tetragonal Sr₈Ca (I4/mmm, No. 139), (100) face, 12.4 Å thick film by PET-OMat-S (machine-learned potential) → surface energy 0.3 J/m²
LaIrAl2 (R3m), (11-20) surface, 4.4 Å film by DFT (PBEsol) → WF 2.9 eV
TiSi2-type RuAl₂ by DFT (PBEsol) → V/N 14 Å³ per atom
C54 TiSi₂, titanium-site vanadium, substituted fraction x = 1/12 by PBEsol+DMFT → maximum long-time d-shell magnetic moment in the paramagnetic phase 0.147 μB, largest unscreened (instantaneous) d-shell local moment 1.845 μB
tetragonal LaPdGeP (P4/nmm, No. 129), neutral Vac_P center, 32-atom supercell by optB88-vdW → electronic DOS in a window of about ±0.4 eV centered on the Fermi energy 0.509 states/eV per atom
tetragonal W₄MoO₁₂ (I4/mmm, No. 139), neutral Vac_W center, 34-atom supercell by DFT (PBEsol) (remark: doubtful) → total magnetic moment per cell 1.729 μB
tetragonal Ni₅GaAs (P4/mmm, No. 123), Si_As center, substituted fraction x = 1/4 by DFT (PBEsol) → energy of substitution -0.4 eV
tetragonal TiAlN₂ (I-42d, No. 122), Zn_Al center, substituted fraction x = 1/8 by HSE06 hybrid DFT (remark: doubtful: the cells may differ in a second way, such as a distortion that only some of them made, so their differences needn't come from the stated change) → energy of substitution 1.2 eV
tetragonal GaGe₂Sb (I-42d, No. 122), neutral Liᵢ center, 32-atom supercell by OFR2 → electronic DOS in a window of about ±0.4 eV centered on the Fermi energy 0.207 states/eV per atom
Ba2ZrPdO6 (Fm-3m), Ti substituting for Zr, 1 in 4 by r2SCAN meta-GGA → lattice parameter along the a axis 8.148 Å, average distance from the dopant site to its 6 nearest neighbors 2.003 Å, volume change per atom -1.555 %
NbPd3Zn2 (P4/mmm), (110) surface, 4.0 Å film by HSE06 hybrid DFT (remark: doubtful: it includes the strain energy of another functional's geometry) → surface energy 1.7 J/m²
rhombohedral Co₃Ni₂Cu₂ (R3m, No. 160), Al_Co center (next to 9 Co and 3 Ni), 16.7% Al-doped by r2SCAN meta-GGA → lattice parameter along the a axis 2.507 Å, unit-cell parameter c 42.83 Å, average distance from the dopant site to its 12 nearest neighbors 2.490 Å, volume change per atom 2.087 %
monoclinic Nb₂WMo₂S₁₀ (Cm, No. 8), sheet, 1-layer-thick film by vdW-DF2 → electronic DOS in a window of about ±0.2 eV centered on the Fermi energy 0.372 states/eV per atom
tetragonal Mg₄SnSb (P4/mmm, No. 123), neutral Sb_Sn center, 48-atom supercell by DFT (PBEsol) (remark: doubtful) → electronic DOS in a window of about ±0.4 eV centered on the Fermi energy 0.404 states/eV per atom
tetragonal CaFeO₂ (P4/mmm, No. 123) by r2SCAN meta-GGA → V/N 12 Å³ per atom; vs measured: volume 12.69 Å³/atom (diffraction)
tetragonal B₄P₂AsSb (P-4m2, No. 115), neutral Vac_As center, 32-atom supercell by r²SCAN+D4 → total magnetic moment per cell 1 μB, highest spin magnetic moment among all atomic sites 0.107 μB
trigonal Ca₂PbI₆ (P-31m, No. 162) by MACE-MPA-0+D3(BJ) (machine-learned potential) → elastic tensor component C44 3.28 GPa, ν_VRH 0.303
monoclinic Mg₄CdZnSe₆ (P2/m, No. 10), neutral Cuᵢ center, supercell size: 48 atoms, reference: pure elements by N12 (remark: doubtful: it includes the strain energy of another functional's geometry) → formation energy 0.4 eV
Cs2RuCl6 (Fm-3m), (110) surface, 10.7 Å film by HISS → ionization energy 7.8 eV
Pd8Au2Te (C2/m) by DFT (PBEsol) → min. optical phonon freq. at Γ (imag. as negative) 71.79 cm^-1
Hf₂Sn, (001) film, about 14 Å thick, with niobium in place of the outermost hafnium by r2SCAN meta-GGA → electronic DOS in a window of about ±0.2 eV centered on the Fermi energy 1.012 states/eV per atom
KLaS2 (R-3m), (11-20) surface, 10.6 Å film by r2SCAN meta-GGA → surface energy 0.7 J/m²
Bi2O2BrI (P4mm) by HSE06+D3(BJ) → computed min. direct gap 2.810 eV, harmonic mean of the directional hole effective masses 0.641 m₀
hexagonal Sc₄GaC₂Bi (P-6m2, No. 187), (11-20) face, 8.4 Å thick film by HSE06 hybrid DFT → WF 2.7 eV